First-principles data

* TiSnO4 (I41md): rigid-ion Morse (force field) volume 11.2 Å³ per atom
* CsRbMg2P2 (P4mm): PET-OMAD-S (machine-learned potential) volume 27.2 Å³ per atom
* Zn3Mg3S2Te3Se (Cm), -1% strain applied along the [010] axis: DFT (PBEsol) volume 25.9 Å³ per atom
* L11 PtCu (R-3m), +3% biaxial strain in the (11-20) plane: hybrid DFT (HSE06) volume 14.3 Å³ per atom
* C49 zirconium disilicide, (001)-plane biaxial strain: -1%: DFT (r2SCAN) volume 16.5 Å³ per atom [expt.: unstrained ZrSi2 (Cmcm): volume 16.79 Å³/atom (diffraction)]
* ordered In0.8Ga0.2P (I-4), -1.5% strain applied along the [100] axis: r2SCAN+D3(BJ)-ATM volume 24.2 Å³ per atom
* WPdP2 (P63/mmc): DFT (LDA) volume 14.6 Å³ per atom
* Al3CoSc3Ge2 (P-62m), (10-10)-plane biaxial strain: +1.5%: SevenNet-l3i5 (machine-learned potential) volume 17.3 Å³ per atom